Simulation summary

| Crystal | Symmetry | System | expt. | Theory | Calculated direct gap Eg,dir [eV] |
|---|---|---|---|---|---|
| Br2 I2 In1 Li1 | P2/m | 2D form, 2 layers | - | HSE06@PBE | 2.522 |
| 1T-SnSe2 | P-3m1 | - | smallest direct gap = 1.62 eV (optical measurement) | HSE | 1.524 |